Within r2SCAN, wurtzite AlN with La on 33.3% of the cation sites (stress-free, one quasi-random Al32La16N48 cell) (remark: not checked against measurements) is found to have a lattice constant a of 3.386 Å and a lattice constant c of 5.410 Å.

a (110) SrTiO3/SrZrO3 perovskite SL (1/1 periodicity in cation planes, mechanically free, P21 space group, pseudocubic axes chosen so that a ≤ b) was studied in PBEsol (remark: not checked against measurements), where its lattice constant a equals 3.978 Å, its lattice constant b equals 3.982 Å, its lattice constant c equals 4.064 Å, its volume per formula unit equals 64.37 Å³, its mean bond angle at the anions that join octahedra equals 160.6 degrees and its largest deviation of a cell angle from 90° equals 0.1 degrees.

Within r2SCAN+rVV10, TiO2 with a rutile-type crystal structure ((101) film strained 50% of the way to the lattice of IrO2, space group P21/c, the ideal rutile cell's axes) (remark: not checked against measurements) is found to have a lattice constant a of 4.606 Å, a lattice constant b of 4.529 Å, a lattice constant c of 2.955 Å, a volume per formula unit of 30.82 Å³ and a largest deviation of a cell angle from 90° of 0.2 degrees.

polar orthorhombic (Pca21) Hf0.5Zr0.5O2 ((001) film at +3% biaxial strain, one quasi-random Hf16Zr16O64 cell) was studied in r2SCAN+rVV10 (remark: not checked against measurements), where its lattice constant a equals 5.408 Å, its lattice constant b equals 5.191 Å and its lattice constant c equals 4.983 Å.

anatase-phase TiO2 with 1 Ti replaced by Sc and 1 O replaced by F in a cell of 8 formula units (lowest arrangement found, stress-free, space group Cmm2, the ideal anatase cell's axes a ≤ b) was studied in r2SCAN+rVV10 (remark: not checked against measurements), where its lattice constant a equals 3.793 Å, its lattice constant b equals 3.808 Å, its lattice constant c equals 9.690 Å and its volume per formula unit equals 34.99 Å³.

ytterbium-doped Hf0.5Zr0.5O2 in the polar Pca2_1 phase, Yb on 12.5% of cation sites with compensating V_O on 3.12% of O sites (zero pressure, one Hf14Zr14Yb4O62 SQS) was studied in PBEsol (remark: not checked against measurements), where its lattice constant a equals 5.238 Å, its lattice constant b equals 5.065 Å and its lattice constant c equals 5.108 Å.

Within r2SCAN+rVV10, wurtzite-type GaN with indium substituted on 41.7% of the cation sites (zero pressure, one Ga28In20N48 SQS) (remark: not checked against measurements) is found to have a lattice constant a of 3.325 Å and a lattice constant c of 5.395 Å.

Within PBEsol, yttrium-doped HfO2 in the polar Pca2_1 phase, Y on 6.25% of cation sites with compensating V_O on 1.56% of O sites ((001)-oriented film at +1% biaxial strain, single Hf30Y2O63 special quasirandom structure) (remark: not checked against measurements) is found to have a lattice constant a of 5.293 Å, a lattice constant b of 5.083 Å and a lattice constant c of 5.039 Å.

Within LDA, orthorhombic Pca2_1 Hf0.5Zr0.5O2 doped with Si on 3.12% of the cation sites, with uncompensated vacancies on 3.12% of the O sites (zero pressure, one Zr16Hf15SiO62 SQS) (remark: not checked against measurements) is found to have a lattice constant a of 5.195 Å, a lattice constant b of 4.975 Å and a lattice constant c of 5.016 Å.

BaIn2 (Imma) (axes a < b < c) was studied in r2SCAN, where its lattice constant a equals 5.279 Å, its lattice constant b equals 8.608 Å and its lattice constant c equals 8.616 Å.

Experimentally, IrNbTe4 (Pmn21) has a = 3.79, b = 12.521, c = 13.143 Å (orthorhombic layered, single crystal, 300 K, single-crystal X-ray diffraction, on the paper's own axes). Within r2SCAN, Td-IrNbTe4 (cell setting with a < b < c) (remark: without dispersion, so weakly bound layers or chains may lie too far apart) is found to have a lattice constant a of 3.817 Å, a lattice constant b of 12.658 Å and a lattice constant c of 13.890 Å.

Within r2SCAN, zb-Al0.75Sc0.25N with 4.17% of the cation sites and 4.17% of the N sites left vacant for charge compensation (zero pressure, one Al34Sc12N46 SQS) is found to have a lattice constant a of 4.480 Å.

Within r2SCAN+rVV10, Ruddlesden-Popper Sr2TiO4 with 2 Ca for Sr in 4 formula units (lowest arrangement found, stress-free, space group Cm, the ideal Ruddlesden-Popper cell's axes a ≤ b) (remark: not checked against measurements; its symmetry isn't settled) is found to have a lattice constant a of 3.867 Å, a lattice constant b of 3.869 Å, a lattice constant c of 12.353 Å, a volume per formula unit of 92.40 Å³ and a mean bond angle at the anions that join octahedra of 175.5 degrees.

Within LDA, perovskite SrTiO3 with 1 Sc for Ti and 1 Nb for Ti in 4 formula units (lowest arrangement found, stress-free, space group P1, pseudocubic axes a ≤ b ≤ c) (remark: not checked against measurements) is found to have a lattice constant a of 3.894 Å, a lattice constant b of 3.899 Å, a lattice constant c of 3.948 Å, a volume per formula unit of 59.94 Å³, a mean bond angle at the anions that join octahedra of 166.3 degrees and a largest deviation of a cell angle from 90° of 0.2 degrees.

zinc-doped Hf0.5Zr0.5O2 in the polar Pca2_1 phase, Zn on 3.12% of cation sites with compensating V_O on 1.56% of O sites (zero pressure, one Zr16Hf15ZnO63 SQS) was studied in HSE06 (remark: not checked against measurements), where its lattice constant a equals 5.251 Å, its lattice constant b equals 5.045 Å and its lattice constant c equals 5.084 Å.

cubic rocksalt (B1) Al0.67Sc0.33N with 4.17% lanthanum substitution on the cation sublattice (zero pressure, one Al30Sc16La2N48 SQS) was studied in LDA (remark: not checked against measurements), where its lattice constant a equals 4.247 Å.

Measurements on Ta5Ga3 (I4/mcm) find a = 10.22, c = 5.112 Å (single crystal, 293 K, single-crystal X-ray diffraction). Within r2SCAN, Ta5Ga3 (I4/mcm) is found to have a lattice constant a of 10.207 Å and a lattice constant c of 5.096 Å.

Within LDA, wurtzite-type Al0.67Sc0.33N with gallium substituted on 8.33% of the cation sites ((0001)-oriented film at -1% biaxial strain, single Al28Sc16Ga4N48 special quasirandom structure) (remark: not checked against measurements) is found to have a lattice constant a of 3.215 Å and a lattice constant c of 5.018 Å.

Within r2SCAN+rVV10, Ga-doped rutile TiO2 with 2 Ga replacing Ti and 1 O vacancy per 24 formula units (lowest arrangement found, stress-free, space group Amm2, the ideal rutile cell's axes a ≤ b) (remark: not checked against measurements) is found to have a lattice constant a of 4.582 Å, a lattice constant b of 4.582 Å, a lattice constant c of 2.956 Å, a volume per formula unit of 31.02 Å³ and a largest deviation of a cell angle from 90° of 0.6 degrees.

Within r2SCAN, layered hexagonal (held flat) GaN with Nd on 8.33% of the cation sites (stress-free, one quasi-random Ga44Nd4N48 cell) (remark: not checked against measurements) is found to have a lattice constant a of 3.372 Å and a lattice constant c of 4.834 Å.

cubic rocksalt (B1) GaN with 4.17% indium substitution on the cation sublattice (zero pressure, one Ga46In2N48 SQS) was studied in r2SCAN+rVV10 (remark: not checked against measurements), where its lattice constant a equals 4.231 Å.

a rutile (110) TiO2/ZrO2 SL (1/3 periodicity in cation planes, stress-free cell, space group Pm, ideal rutile frame with a ≤ b) was studied in PBEsol (remark: not checked against measurements), where its lattice constant a equals 4.804 Å, its lattice constant b equals 4.804 Å, its lattice constant c equals 3.198 Å, its volume per formula unit equals 36.89 Å³ and its largest deviation of a cell angle from 90° equals 0.7 degrees.

Within r2SCAN, SnAuCu (I4/mmm) is found to have a lattice constant a of 4.118 Å and a lattice constant c of 12.793 Å.

Within HSE06, (Mg, Si)-codoped w-GaN with Mg on 16.7% and Si on 16.7% of cation sites (zero pressure, one Ga32Mg8Si8N48 SQS) (remark: not checked against measurements) is found to have a lattice constant a of 3.171 Å and a lattice constant c of 5.127 Å.